crystal & symmetry & system & functional & volume [Å³/atom] & expt. \\
\hline
Zn$_3$MgO$_2$S$_2$ & Pmm2 & - & HSE & 13.6 & - \\
Cu2ZnPbO4 & C2/m & - & GGA-PBEsol & 13.3 & - \\
K2CaCdSb2 & P-4m2 & +1.2% uniaxial strain along [100] & r²SCAN+rVV10+SOC & 34.2 & - \\
Ni2Au & Fd-3m & - & r²SCAN+rVV10 & 12.5 & - \\
Zn4BiTeSBr & I-4m2 & - & MACE-MPA-0 (machine-learned potential) & 23.8 & - \\
RhPdMnHf & F$\bar{4}$3m & - & DFT-LDA & 15.0 & - \\
Lu2AuZn & Pm & - & r²SCAN & 21.7 & - \\
Ca2LaAlN & P4/mmm & - & r²SCAN+SOC & 24.5 & - \\
ω-Ti & - & -2.4% uniaxial deformation along [1$\bar{1}$00] & SG4 & 16.3 & unstrained Ti (P63/mmc): volume = 17.66 Å³/atom (diffraction) \\
Si$_2$C & I$\bar{4}$m2 & - & WC & 12.9 & - \\
BAlAs$_2$ & Pmm2 & ε$_{biax}$ = +3% in the (001) plane & PET-OMat-S+D3(BJ) (machine-learned potential) & 18.4 & - \\
Mg$_2$BaSb$_2$ & P$\bar{3}$m1 & - & GGA-PBEsol & 31.6 & volume = 31.92 Å³/atom (diffraction) \\
HgMgS$_2$ & R$\bar{3}$m & ε$_{biax}$ = +0.5% in the (0001) plane & SCAN+rVV10 & 23.8 & - \\
GeSi$_3$ & R$\bar{3}$ & - & Tersoff (force field) & 19.0 & - \\
Al$_3$GaSb$_2$Bi$_2$ & Fmm2 & - & GGA-PBEsol & 30.4 & - \\
Lu$_2$BaO$_3$ & P$\bar{3}$m1 & - & HSEsol+SOC & 15.0 & - \\
V$_4$TaHf & F$\bar{4}$3m & - & PET-OMat-S (machine-learned potential) & 15.7 & - \\
MgSi$_2$ & R$\bar{3}$m & - & PET-OMAD-S (machine-learned potential) & 18.8 & - \\
CoZr$_5$ & P4/mmm & - & EAM (force field) & 20.7 & - \\
Mg2Zn2S3Se & Pm & -0.8% uniaxial strain along [010] & PET-MAD-S 1.6 (machine-learned potential) & 21.9 & - \\
Mo4Cu & I4/m & - & GGA-PBEsol & 14.7 & - \\
Sn$_2$Zn$_2$Mg$_4$CaSr & Amm2 & - & HSE12 & 25.5 & - \\
ZnHg$_4$S$_3$Se$_2$ & R3m & - & r²SCAN & 26.0 & - \\
Li$_3$SbSe$_2$S$_2$ & Fmm2 & - & vdW-DF3-opt2 & 23.2 & - \\